{"compound": "Bi2Te3", "space_group": "R-3m", "system": "ultrathin sheet, layer count 1", "method": "LDA", "ionization energy [eV]": 5.5, "observed": "Bi2Te3 (R-3m): ionisation energy 5.3 eV (photoemission threshold)"}
{"compound": "MgCd2Zn3O6(100) surface", "space_group": "C2", "system": "t_film = 15.2 Å", "method": "GGA-PBE", "ionization energy [eV]": 5.7}
{"compound": "Si3H", "system": "ultrathin sheet, Br substituted for the outermost H atoms", "method": "WC", "ionization energy [eV]": 5.3}
{"compound": "SiO2", "system": "thin (010)-oriented layer, ca. 9 Å thick, outermost oxygen exchanged for selenium", "method": "LDA", "ionization energy [eV]": 5.9}
{"compound": "MgCdZnO3(11-20) surface", "space_group": "P3m1", "system": "t_film = 4.7 Å", "method": "LDA", "ionization energy [eV]": 5.7}
{"compound": "hexagonal diamond Sn(10-10) surface", "space_group": "P6_3/mmc", "system": "4.0 Å thick hydrogen-passivated film", "method": "GGA-PBEsol", "ionization energy [eV]": 4.8}
{"compound": "rock-salt SnSe(001) surface", "system": "t_film = 6.0 Å", "method": "LAK", "ionization energy [eV]": 4.3, "observed": "SnSe (orthorhombic (GeS-type, Pnma)): ionisation energy 4.92 eV ((100) face, XPS secondary cut-off)"}
{"compound": "WS2", "system": "Te-for-S substitution (TeS) in a sheet, sublattice concentration 1/24", "method": "r²SCAN", "remark": "doubtful", "ionization energy [eV]": 5.9}
{"compound": "α-GeSe", "space_group": "Pnma", "system": "sheet, 2 layers", "method": "rev-vdW-DF2", "ionization energy [eV]": 4.7, "observed": "GeSe (orthorhombic (GeS-type, Pnma)): ionisation energy 5.47 eV (photoemission)"}
{"compound": "HfZrO4(010) surface", "space_group": "P2_1/m", "system": "t_film = 5.4 Å", "method": "GGA-PBE", "ionization energy [eV]": 5.5}
{"compound": "WMoSe2Te2", "space_group": "Pm", "system": "ultrathin sheet, 2 monolayers", "method": "HSE", "remark": "doubtful", "ionization energy [eV]": 5.2}
{"compound": "FeSbO4(110) surface", "space_group": "I4_1md", "system": "t_film = 9.4 Å", "method": "GGA-PBE", "ionization energy [eV]": 6.1}